Simulation summary

[DFT-r2SCAN] (11-20) InAuZr surface [P6_3mc], 6.9 Å thick film: surface energy = 1.6 J/m2
[DFT-PBEsol] Sn6Ru4Gd [I-42m]: lattice constant a = 6.830 Å, lattice constant c = 9.765 Å, density = 9.287 g/cm³, mean distance to the nearest neighbour = 2.644 Å, shortest distance between two atoms = 2.570 Å [expt.: a = 6.852 Å (X-ray diffraction)]
[DFT-r2SCAN] Y2OS2 [P2_1/c], I_S defect (5-fold site), sublattice concentration 1/16: calculated widest gap near the Fermi level = 2.736 eV, calculated gap between filled and empty levels = 0.000 eV
[DFT-HSE06] Ni2Si [P-62m]: calculated band gap = 0.0 eV [expt.: Ni2Si (Pnma): band gap 0 eV (metallic, no gap)]
[DFT-HSE06] Ni5PdMn4 [Pmmm] (remark: doubtful: it relaxed to a cell whose proportions differ from the given one's by over 8%): calculated band gap = 0.0 eV
[DFT-r2SCAN] Ca4TiN4 [P-1], Ta substituting for Ti, 1 in 4 (remark: doubtful): net spin moment of the cell = 0.333 μB, largest spin moment on one atom = 0.018 μB
[r²SCAN+SOC] (001) Ag3Te2 surface [P-42_1m], 20.5 Å thick film: density of states within about 0.2 eV of the Fermi level = 0.649 states/eV per atom
[HSEsol] (101) ZnCu2Br4 surface [I-42m], 10.0 Å thick film: calculated band gap = 3.2 eV
[DFT-PBEsol] (100) Ga2Hf surface [Cmmm], 7.9 Å thick film: surface energy = 1.7 J/m2
[HISS] Ir6YGe3Si [P-6m2], Si_Ge⁰ defect, cell size N_atoms = 33: density of states within about 0.4 eV of the Fermi level = 0.208 states/eV per atom
[DFT (LDA)] L12 Pt3Sn [Pm-3m], (311) surface, 7.2 Å film: work function = 5.3 eV
[DFT (LDA)] Bi2TeSeS [C2/m]: hole mass (harmonic mean over directions) = 0.219 m_e